First-principles data

| Crystal | Symmetry | Case | Theory | Remark | Result | expt. |
|---|---|---|---|---|---|---|
| Ba2AgO4 | I4/mmm | - | r2SCAN | - | unit-cell parameter a 4.160 angstrom; unit-cell parameter c 13.05 angstrom; volumetric mass density 6.563 g/cm³; average nearest-neighbor distance 2.222 angstrom | - |
| Ca3S2Se | P-3m1, no. 164 | - | PET-OMat-S (machine-learned potential) | - | lowest q = 0 optical phonon frequency ν_opt (minus sign if imaginary) 104.7 cm^-1 | - |
| CaAu2P4 | I4/mmm | on the lattice of CaNi2P4 | HSE06 | - | theoretical electronic band gap 0.0 eV | - |
| GePtRu3Si3 | P4mm, no. 99 | - | HSE06 | - | theoretical electronic band gap 0.0 eV | - |
| As2BrCa4I | R-3m, no. 166 | - | PBEsol | - | ΘD (elastic) 256.0 K | - |
| B3Ga4Sb7 | R3m, no. 160 | - | PET-OMAD-S (machine-learned potential) | - | elastic modulus C44 29.21 GPa; ν_VRH 0.274; estimated Vickers hardness (empirical correlation) 5.139 GPa; speed of sound (longitudinal, polycrystalline) 4.321 km s⁻¹; speed of sound (shear waves, polycrystal) 2.411 km s⁻¹; ΘD (elastic) 278.7 K | - |
| Ge3LaPt | I4mm, no. 107 | - | r2SCAN | - | D(E) averaged from about 0.2 eV below to about 0.2 eV above EF 0.244 states/eV per atom; direction-averaged ωp 4.676 eV; ωp (basal plane) 5.322 eV; c-axis Drude plasma frequency 2.994 eV; direction-averaged ρλ 19.50 10⁻¹⁶ Ω m²; basal-plane ρλ 15.36 10⁻¹⁶ Ω m² | - |
| C2N2TaW3 | P3m1, no. 156 | - | PBEsol | - | atomic volume 10 A^3/atom | - |
| Ir2MgTa | Pmmm, no. 47 | - | MS-B86bl | - | atomic volume 15 A^3/atom | - |
| LuHTeSe | Pm | - | LDA | doubtful: the gap is so narrow that the bands may be inverted | harmonic mean of the directional hole effective masses 0.265 m0 | - |
| Be5CdTe6 | P31m, no. 157 | - | optPBE-vdW | - | atomic volume 25 A^3/atom | - |
| rock-salt YN | Fm-3m | - | HSE06 | - | atomic volume 15 A^3/atom | volume = 14.65 Å³/atom (diffraction) |
| Al2Cu2STe3 | C2, no. 5 | - | PBEsol | doubtful | static relative permittivity 11 | - |
| SSeZn2 | P-4m2, no. 115 | +2.4% equibiaxial strain in (001) | r2SCAN | - | static relative permittivity 9 | - |
| AlPt2Ti | Fm-3m, no. 225 | fixed TiCu2Al cell | mBEEF | - | D(E) averaged from about 0.2 eV below to about 0.2 eV above EF 0.704 states/eV per atom; mean Fermi speed 4.512 10⁵ m/s | - |
| MoPt4Ta | Pmmm, no. 47 | - | HSE06 | - | atomic volume 15 A^3/atom | - |
| SSe2TeZn4 | Pm, no. 6 | - | BEEF-vdW | doubtful: it relaxed to a cell whose proportions differ from the given one's by over 8% | me* 0.32 m0 | - |
| CdGa2Se2Te2 | C2 | - | HSE06 | - | atomic volume 30 A^3/atom | - |
| VW | R-3m, no. 166 | 4:4 superlattice | PBEsol | - | phonon-induced electrical resistivity parallel to the basal plane at 300 K 9.232 uOhm cm; phonon resistivity ρph parallel to c at T = 300 K 8.629 uOhm cm; EPC constant λ 0.389; average distance an electron travels between collisions at 300 K 7.909 nm | - |
| Nb5Ru | P4/mmm | +1.6% uniaxial strain along [100] | HSE06 | without LO-TO splitting | highest optical phonon frequency at Γ 254 cm^-1 | - |
| MnFe7 | Fm-3m | - | WC | - | magnetic moment per atom 2.6 μ_B/atom | - |
| F6MgTa | Fm-3m, no. 225 | - | r2SCAN | - | D(E) averaged from about 0.2 eV below to about 0.2 eV above EF 1.696 states/eV per atom | - |
| CsGeSbBr6 | P312 | - | r2SCAN | - | me* 0.71 m0 | - |
| chalcopyrite MgN2Si | I-42d, no. 122 | +1% equibiaxial strain in (001) | r2SCAN | - | atomic volume 11 A^3/atom | - |
| CaF2-type Al2Pt | - | uniaxial strain ∥ [111]: -1.2% | PBEsol | - | lowest q = 0 optical phonon frequency ν_opt (minus sign if imaginary) 239.1 cm^-1 | - |
| AgBiBr6Fr2 | Fm-3m, no. 225 | - | r2SCAN+D3(BJ)-ATM | - | atomic volume 36 A^3/atom | - |
| CuW4 | I4/m, no. 87 | - | r2SCAN+SOC | doubtful: the average over energy may be far from the value at the Fermi level itself, and can even change the other way | D(E) averaged from about 0.2 eV below to about 0.2 eV above EF 0.639 states/eV per atom | - |
| Li2MgSSe3Si | Cm, no. 8 | - | PBEsol | - | polycrystalline shear modulus in the Voigt-Reuss-Hill approximation 15.51 GPa; Young's modulus E in the Hill approximation 41.14 GPa; ν_VRH 0.326; speed of sound (longitudinal, polycrystalline) 4.378 km s⁻¹; speed of sound (shear waves, polycrystal) 2.223 km s⁻¹ | - |
| BaIrRhSn2 | I-4m2, no. 119 | - | LDA | - | atomic volume 23 A^3/atom | - |
| RbMgTlF4 | I4mm | +2.4% biaxial strain in the (001) plane | SCAN+rVV10 | - | theoretical electronic band gap 4.7 eV | - |
| I6KLaNa2 | R3, no. 146 | - | r2SCAN+D3(BJ) | doubtful: it includes the strain energy of another functional's geometry | formation energy from the elements -1.8 eV per atom | - |
| Nb2Tl | I4/mmm | - | r2SCAN+SOC | - | D(E) averaged from about 0.2 eV below to about 0.2 eV above EF 0.760 states/eV per atom; mean Fermi speed 3.527 10⁵ m/s | - |